First-principles data

Within PBEsol, cubic ScB₁₂ is found to have a density of 2.893 g/cm³. Experiment gives it a density of 2.836 g/cm³ (cubic, X-ray density).
Within PBEsol, CaY2O4 [Fd-3m] is found to have a density of 4.306 g/cm³, a mean distance to the nearest neighbour of 2.271 Å, a lattice constant a of 9.545 Å and a mean distance from the Y site to its 6 nearest neighbours of 2.269 Å.
rock-salt ScP was studied in r2SCAN, where its density equals 3.340 g/cm³, its mean distance to the nearest neighbour equals 2.663 Å, its lattice constant a equals 5.325 Å and its shortest distance from Sc to another atom equals 2.663 Å. Experiment gives it a density of 3.28 g/cm³ (X-ray) and a = 5.312 Å (NaCl type).
CaAl₂Sb [P4/mmm] was studied in r2SCAN, where its density equals 3.980 g/cm³ and its mean distance from the Al site to its 12 nearest neighbours equals 3.171 Å.
Within PBEsol, Cr2NiCu [P4/mmm] is found to have a density of 8.435 g/cm³, a mean distance to the nearest neighbour of 2.418 Å, a lattice constant a of 3.419 Å, a lattice constant c of 3.809 Å and a mean distance from the Ni site to its 12 nearest neighbours of 2.512 Å.
CoCl₃ [R3̄] was studied in r²SCAN+rVV10, where its density equals 3.466 g/cm³, its mean distance to the nearest neighbour equals 2.236 Å, its lattice constant a equals 5.713 Å, its lattice constant c equals 16.80 Å and its shortest distance from Co to another atom equals 2.236 Å.
TaCo [Pmma] was studied in r2SCAN, where its density equals 14.37 g/cm³, its mean distance to the nearest neighbour equals 2.596 Å, its lattice constant a equals 13.11 Å, its lattice constant b equals 2.777 Å, its lattice constant c equals 4.569 Å and its mean distance from the Co site to its 12 nearest neighbours equals 2.698 Å.
Within PBEsol, Gd₂S₂Te [I4/mmm] is found to have a density of 6.412 g/cm³, a mean distance to the nearest neighbour of 2.851 Å, a lattice constant a of 4.398 Å, a lattice constant c of 13.56 Å and a mean distance from the Gd site to its 4 nearest neighbours of 2.651 Å.
Within PBEsol, Ag3BiO4 [Amm2] is found to have a density of 8.323 g/cm³, a mean distance to the nearest neighbour of 2.158 Å, a lattice constant a of 4.155 Å, a lattice constant b of 7.141 Å and a lattice constant c of 8.023 Å.
AgSbTe [Pnma] was studied in r2SCAN, where its density equals 5.945 g/cm³, its mean distance to the nearest neighbour equals 2.764 Å, its lattice constant a equals 13.38 Å, its lattice constant b equals 4.590 Å, its lattice constant c equals 6.498 Å and its mean distance from the Te site to its 4 nearest neighbours equals 2.777 Å.
BiSF [P4/nmm] was studied in HSE06, where its density equals 8.081 g/cm³, its mean distance to the nearest neighbour equals 2.642 Å, its lattice constant a equals 3.916 Å, its lattice constant c equals 6.969 Å and its mean distance from the Bi site to its 4 nearest neighbours equals 2.570 Å.
AgCu₂Ga₅ [Cm] was studied in r2SCAN, where its density equals 7.733 g/cm³, its mean distance to the nearest neighbour equals 2.644 Å, its lattice constant a equals 8.697 Å, its lattice constant b equals 2.859 Å, its lattice constant c equals 10.29 Å and its β of the conventional cell equals 101.7 °.
Ru₃Co₂Ag₅ [R3̄m] was studied in PBEsol, where its density equals 10.88 g/cm³, its mean distance to the nearest neighbour equals 2.613 Å, its lattice constant a equals 4.344 Å, its lattice constant c equals 26.92 Å and its mean distance from the Ag site to its first shell of neighbours equals 2.763 Å.
Cu₅Hg [Cmmm] was studied in PBEsol, where its density equals 11.21 g/cm³, its mean distance to the nearest neighbour equals 2.545 Å, its lattice constant a equals 3.716 Å, its lattice constant b equals 11.08 Å, its lattice constant c equals 3.730 Å and its mean distance from the Cu site to its first shell of neighbours equals 2.745 Å.
CsBe₄Bi₃ [P4/mmm] was studied in r2SCAN, where its density equals 6.566 g/cm³, its mean distance to the nearest neighbour equals 2.740 Å, its lattice constant a equals 4.202 Å, its lattice constant c equals 11.40 Å and its mean distance from the Bi site to its first shell of neighbours equals 2.611 Å.
Within r²SCAN+D3(BJ), Cl [P21/c] is found to have a density of 2.189 g/cm³ and a β of the conventional cell of 116.5 °. Measurements on Cl2 (solid, Cmce) find a density of 2.03 g/cm³ (solid state).
Al₃Y₃AgCuIn [P6̄] was studied in r2SCAN, where its density equals 5.546 g/cm³, its mean distance to the nearest neighbour equals 2.789 Å, its lattice constant a equals 7.169 Å, its lattice constant c equals 4.264 Å and its mean distance from the In site to its 9 nearest neighbours equals 3.012 Å.
Within r2SCAN, Ba₄NiP [P2/m] is found to have a density of 3.709 g/cm³, a mean distance to the nearest neighbour of 3.095 Å, a lattice constant a of 7.842 Å, a lattice constant b of 4.580 Å, a lattice constant c of 7.965 Å and a β of the conventional cell of 90.42 °.
Cd₅NiO₆ [P31m] was studied in PBEsol, where its density equals 6.539 g/cm³, its mean distance to the nearest neighbour equals 2.060 Å, its lattice constant a equals 6.138 Å, its lattice constant c equals 5.578 Å and its mean distance from the Ni site to its 4 nearest neighbours equals 1.902 Å.
Within r2SCAN, Y4Sb3Bi [Pmmm] is found to have a density of 6.359 g/cm³ and a mean distance to the nearest neighbour of 3.109 Å.
Within r2SCAN, La₂Pt₃Ag₃ [Amm2] is found to have a density of 11.54 g/cm³, a mean distance to the nearest neighbour of 2.872 Å, a lattice constant a of 4.594 Å, a lattice constant b of 5.844 Å, a lattice constant c of 12.72 Å and a mean distance from the Ag site to its first shell of neighbours of 2.933 Å.
BaAl₂Hf₂O₈ [P3̄] was studied in r2SCAN, where its density equals 4.928 g/cm³, its mean distance to the nearest neighbour equals 1.852 Å, its lattice constant a equals 5.671 Å, its lattice constant c equals 8.182 Å and its mean distance from the Hf site to its 4 nearest neighbours equals 1.943 Å.
Within PBEsol, ScMnBr₅ [C2/c] is found to have a density of 3.720 g/cm³, a mean distance to the nearest neighbour of 2.511 Å, a lattice constant a of 10.20 Å, a lattice constant b of 9.905 Å, a lattice constant c of 10.15 Å and a β of the conventional cell of 119.6 °.
Within PBEsol, YRh2Si2 [I4/mmm] is found to have a density of 7.300 g/cm³, a mean distance to the nearest neighbour of 2.517 Å, a lattice constant a of 4.010 Å, a lattice constant c of 9.927 Å and a mean distance from the Y site to its 16 nearest neighbours of 3.136 Å. Measurements on it find a = 4.018, c = 9.897 Å (powder, X-ray diffraction).